DFT results

When TbFe2B2 (No. 139) (nonmagnetic calculation) is calculated with DFT-r2SCAN, the formation enthalpy is -0.3 eV/atom. We ran DFT-r2SCAN on Cu15AgAl4 (No. 123) and found that its formation enthalpy is -0.1 eV/atom. When CdZr(AsO4)2 (No. 12) is calculated with r2SCAN+rVV10, the formation enthalpy is -2.0 eV/atom. When Be31CoO32 (No. 42) is calculated with DFT-r2SCAN, the formation enthalpy is -2.9 eV/atom. When rhombohedral LaAlO3 (R-3c) is calculated with DFT-r2SCAN, the formation enthalpy is -3.6 eV/atom. As measured, LaAlO3 (R-3c) has a formation enthalpy of -3588 kJ/mol for La2Al2O6, or -3.7185 eV/atom (298 K). When CeOs2RhB2 (No. 65) is calculated with DFT-r2SCAN, the formation enthalpy is -0.5 eV/atom. We ran r2SCAN+rVV10 on InGaSe3 (P61) and found that its formation enthalpy is -0.7 eV/atom. When Pb7Sn8NbTe16 (No. 8) is calculated with r2SCAN+rVV10, the formation enthalpy is -0.3 eV/atom. We ran DFT-r2SCAN on Ga2AlN3 (No. 36) and found that its formation enthalpy is -1.0 eV/atom. When MnAu (No. 123) is calculated with DFT-r2SCAN, the formation enthalpy is -0.3 eV/atom. When Gd3Co4Ge4 (No. 217) is calculated with DFT-r2SCAN, the formation enthalpy is -0.5 eV/atom. We ran DFT-r2SCAN on CsGeTaS5 (No. 2) and found that its formation enthalpy is -1.0 eV/atom. When In7RhSe20 (No. 1) is calculated with r2SCAN+rVV10, the formation enthalpy is -0.4 eV/atom. We ran DFT-r2SCAN on ScZr4N4 (C2/m) and found that its formation enthalpy is -1.8 eV/atom. We ran DFT-r2SCAN on Sr7MgAl16Si16O64 (No. 1) and found that its formation enthalpy is -3.2 eV/atom. When AgPSe (Pnma) is calculated with DFT-r2SCAN, the formation enthalpy is -0.1 eV/atom. We ran DFT-r2SCAN on Zr4Sn2CN (No. 51) and found that its formation enthalpy is -1.1 eV/atom. When ScSbS3 (R3m) is calculated with r2SCAN+rVV10, the formation enthalpy is -1.2 eV/atom. When Li3Bi5(PO4)6 (No. 146) is calculated with DFT-HSE06, the formation enthalpy is -2.0 eV/atom. When Ba8Zn7SnAs8F8 (No. 119) is calculated with r2SCANh, the formation enthalpy is -2.1 eV/atom. When Lu2In (No. 194) is calculated with DFT-r2SCAN, the formation enthalpy is -0.4 eV/atom. When MgRh3 (Imm2) is calculated with revTPSS, the formation enthalpy is -0.2 eV/atom. When Sc6C3Se2 (C2/m) is calculated with DFT-r2SCAN, the formation enthalpy is -1.2 eV/atom. We ran DFT-r2SCAN on Y3Si5ON9 (No. 57) and found that its formation enthalpy is -1.8 eV/atom. We ran DFT-r2SCAN on D022 vanadium trialuminide and found that its formation enthalpy is -0.3 eV/atom. Experimentally, it has a formation enthalpy of -111 kJ/mol, or -0.288 eV per atom (at 298 K, by calorimetry). We ran r2SCAN+rVV10 on CuAu-I In0.5Al0.5As and found that its formation enthalpy is -0.5 eV/atom. When Na2B2Se7 (No. 15) is calculated with DFT-r2SCAN, the formation enthalpy is -0.5 eV/atom. When Ti2V2SiC3 (No. 194) is calculated with DFT-r2SCAN, the formation enthalpy is -0.8 eV/atom. When Ag6GeO4(SO4) (I41/amd) is calculated with r2SCANh, the formation enthalpy is -0.9 eV/atom. When Zn2InPN4 (No. 82) is calculated with DFT-HSE06, the formation enthalpy is -0.3 eV/atom. When Ho2O2Se (No. 164) is calculated with optB86b-vdW, the formation enthalpy is -3.3 eV/atom. We ran optB86b-vdW on SnGe2As3 (No. 12) and found that its formation enthalpy is 0.0 eV/atom.